{"compound": "GeSiO₄", "space_group": "Pc", "system": "(010) face, 10.2 Å film", "method": "PBEsol", "theoretical band gap [eV]": 3.60}
{"compound": "stishovite (SiO2)", "space_group": "P42/mnm", "system": "(100) surface, 10.6 Å film", "method": "LDA", "theoretical band gap [eV]": 4.88, "experimental value": "bulk SiO2 (P42/mnm): optical gap 8.75 eV (single crystal, 290 K, optical absorption threshold)"}
{"compound": "LaY₃Al₄O₁₂", "space_group": "Im3̄m", "method": "HSE06@PBE", "theoretical band gap [eV]": 4.77}
{"compound": "Co2NiSi6", "space_group": "I4/mmm", "system": "(100) surface, 7.6 Å film", "method": "r²SCAN+rVV10", "theoretical band gap [eV]": 0.00}
{"compound": "Cu", "system": "slab cut parallel to the (110) plane, about 10 Å thick, with Rh for the outermost Cu", "method": "PBEsol", "theoretical band gap [eV]": 0.00}
{"compound": "LiInBr₂I₂", "space_group": "P2/m", "system": "2D form, 2 layers", "method": "GLLB-SC", "theoretical band gap [eV]": 2.72}
{"compound": "Bi3SbTe6", "space_group": "Pm", "method": "HSE06@PBE", "theoretical band gap [eV]": 0.49}
{"compound": "MgZnO₂", "space_group": "R3m", "system": "(112̄0) face, 9.8 Å film", "method": "HSEsol", "theoretical band gap [eV]": 3.39, "experimental value": "Mg0.5Zn0.5O (alloy): band gap 4.5 eV (film, metastable solid solution)"}
{"compound": "Ta₂GaC", "system": "slab cut parallel to the (101̄0) plane, about 8 Å thick (on the ordered crystal's own axes), with In for the outermost Ga", "method": "PBE", "theoretical band gap [eV]": 0.00}
{"compound": "In₆Te₃SeS₂", "system": "2D form", "method": "HSE06@PBE", "theoretical band gap [eV]": 2.07}
{"compound": "Si₂CGe", "space_group": "Pmn2₁", "system": "(100) face, 6.6 Å film", "method": "PBE+D3(BJ)", "theoretical band gap [eV]": 0.53}
{"compound": "MnPdGe", "space_group": "P6̄2m", "system": "(101̄0) face, 4.1 Å film", "method": "PBEsol", "theoretical band gap [eV]": 0.00}